DFT results

- zinc oxide ZnO in F-43m: PBE0@PBE theoretical lowest direct band-gap energy E_dir 3.161 eV; vs measured: band gap 3.27 eV (zinc blende)
- Sc2TiSiO7 in Cm: PBE atomic volume 12.6 Å³ per atom
- CuP2 in P21/c: PBEsol0 theoretical widest band gap in the vicinity of the Fermi level 2.197 eV, theoretical E_gap (HOMO-LUMO) 2.197 eV; vs measured: band gap 1.55 eV (optical absorption edge at room temperature)
- HgSbS2Cl in Pnma: PET-OMat-S+D3(BJ) (machine-learned potential) ω_max(Γ) of the simulation cell 336.4 1/cm
- titanium chromium nitride Ti2CrN3 in I4/mmm: PBE lattice parameter a 2.987 Å, lattice parameter c 12.57 Å, D_calc 5.617 g/cm3, nearest-neighbor distance averaged over all atoms 2.049 Å, minimum nearest-neighbour distance 2.011 Å
- vanadium niobium selenide VNbSe4 in P-6m2, neutral selenium-site vacancy (next to 3 V), supercell size: 24 atoms, reference: pure elements: MACE-MPA-0 (machine-learned potential) (remark: doubtful: it includes the strain energy of another functional's geometry) ΔE_f 1.57 eV
- intermetallic AuCuSnBi in Pmm2, substitutional lead on the tin site (next to 4 Au and 2 Cu), with 25% lead: PBEsol density of electronic states g(E) within roughly 0.4 eV on either side of the Fermi level 0.407 states/eV per atom
- gallium aluminum arsenide GaAl2As3 in P3m1, neutral arsenic-site vacancy (next to 4 Al), supercell size: 24 atoms, reference: pure elements: PBEsol ΔE_f 3.68 eV
- TiMo3CN3 in P3m1, substitutional tungsten on the molybdenum site (site 1 of 3), with 16.7% tungsten: PBEsol density of electronic states g(E) within roughly 0.4 eV on either side of the Fermi level 0.493 states/eV per atom
- Sc2Ge2Te5 in P-3m1, substitutional hafnium on the scandium site, substitution level 1/8: rev-vdW-DF2 theoretical widest band gap in the vicinity of the Fermi level 0.406 eV, theoretical E_gap (HOMO-LUMO) 0.000 eV
- elpasolite Cs2NaInCl6, (110) slab, thickness t = 11.1 Å: HSE06@PBE theoretical lowest direct band-gap energy E_dir 4.337 eV; vs measured: bulk Cs2NaInCl6 (Fm-3m): optical gap 4.9 eV (powder, UV-vis absorption)
- intermetallic PdNiBi2 in P-3m1: PBEsol lattice parameter a 4.186 Å, lattice parameter c 5.408 Å, D_calc 11.80 g/cm3, nearest-neighbor distance averaged over all atoms 2.713 Å, minimum nearest-neighbour distance 2.704 Å
- cesium silver sulfide CsAg3S2 in C2/m, substitutional chlorine on the sulfur site (site 1 of 2), substitution level 1/12: LDA theoretical E_gap (HOMO-LUMO) 0.000 eV
- LiSr3IrO6 in R-3c: SCAN magnetic moment per atom 0.00 Bohr magnetons per atom
- titanium tin selenide TiSn2Se6 in P-3m1, substitutional indium on the tin site, substitution level 1/8: PBE+D3(BJ) (remark: doubtful) total spin moment m_s of the cell 0.985 μ_B
- scandium indium aluminum nitride Sc2In3AlN6 in P3m1: WC (remark: doubtful: it includes the strain energy of another functional's geometry) E_f -0.75 eV/atom
- trigonal Te in P3_121, (0001) slab, thickness t = 6.0 Å: revTPSS CBM depth below vacuum 5.11 eV; vs measured: Te (P3121): electron affinity 4.6 eV
- titanium cobalt silicide TiCoSi in P-62m, (10-10) slab, thickness t = 5.2 Å: LDA work function Φ 3.85 eV
- CSi5 in P-6m2, B substituting for Si (site 1 of 5), 3.33% B: r2SCAN density of electronic states g(E) within roughly 0.4 eV on either side of the Fermi level 0.086 states/eV per atom
- cubic BaTiO3 in Pm-3m: PBEsol+U atomic volume 12.8 Å³ per atom; vs measured: volume 12.89 Å³/atom (diffraction)
- GeSiO4 in C2221, (110) surface, 15.2 Å film: PBE CBM depth below vacuum 4.11 eV
- corundum-type Ga2O3, (0001) slab, thickness t = 6.7 Å: PBE+D3(BJ) (remark: doubtful: it includes the strain energy of another functional's geometry) E_surf 1.32 J m-2
- Mg6AsP2Br3 in R32: PBE E_f -0.77 eV/atom
- titanium niobium germanide TiNbGe4 in F222, (110) slab, thickness t = 6.6 Å: PBE density of electronic states g(E) within roughly 0.2 eV on either side of the Fermi level 0.527 states/eV per atom
- Ge2Sn3SiN8 in Cm: HSE06 (remark: doubtful: it includes the strain energy of another functional's geometry) energy of mixing ΔE_mix (reference states: GeSi2N4 and GeSn2N4, both in space group R3m) 62.26 meV per atom
- titanium silicide TiSi, (010) slab, thickness t ≈ 9 Å: LDA theoretical band gap E_g 0.00 eV
- GeSi5 in P3m1: PBE0@PBE theoretical widest band gap in the vicinity of the Fermi level 1.560 eV, theoretical E_gap (HOMO-LUMO) 1.560 eV
- Li2CuO2 in Immm: PBEsol E_f -1.41 eV/atom; vs measured: formation enthalpy -780.6 kJ/mol, or -1.618 eV/atom (powder, 298 K, HCl solution calorimetry at room temperature)
- zinc cadmium telluride Zn3CdTe4 in P6_3mc: MACE-MPA-0 (machine-learned potential) E_f -0.49 eV/atom
- tetragonal WSi2 in I4/mmm: PBEsol E_f -0.44 eV/atom; vs measured: formation enthalpy -22.168 kcal/mol, or -0.32043 eV/atom (298 K)
- NiIBr, nanosheet: PBEsol (remark: doubtful) CBM depth below vacuum 4.73 eV
- HgZnSSe in R3m, neutral sulfur-site vacancy, 28-site supercell: PBEsol average outward displacement of the defect's nearest neighbors -0.350 Å, maximum change in position of a host atom 0.659 Å